{"formula": "C49 HfGe₂", "case": "(001) surface plane, d_slab = 7.5 Å", "xc": "vdW-DF", "workfunction [eV]": 4.0}
{"formula": "ZnSnAs₂", "sg": "P3m1", "case": "(112̄0) surface plane, d_slab = 6.3 Å", "xc": "LDA", "workfunction [eV]": 5.2}
{"formula": "SnSTe", "sg": "P3m1", "case": "two-dimensional crystal, 5 layers thick", "xc": "LDA", "remark": "doubtful", "workfunction [eV]": 5.7}
{"formula": "WGe₂", "sg": "I4/mmm", "case": "(001) surface plane, d_slab = 12.3 Å", "xc": "WC", "workfunction [eV]": 4.5}
{"formula": "TaS2", "sg": "R-3m", "case": "sheet, 3 layers", "xc": "LDA", "workfunction [eV]": 5.4, "measured": "TaS2 (P63/mmc): work function 5.6 eV"}
{"formula": "Co₅Ni", "sg": "P2/m", "case": "(001) surface plane, d_slab = 6.0 Å", "xc": "PBEsol", "workfunction [eV]": 5.2}
{"formula": "TiNbSi₂", "sg": "Immm", "case": "(100) surface plane, d_slab = 3.6 Å", "xc": "PBE", "workfunction [eV]": 3.6}
{"formula": "AuIn₂", "sg": "Fm3̄m", "case": "(111) surface plane, d_slab = 7.5 Å", "xc": "PBE+D3(BJ)", "workfunction [eV]": 3.9}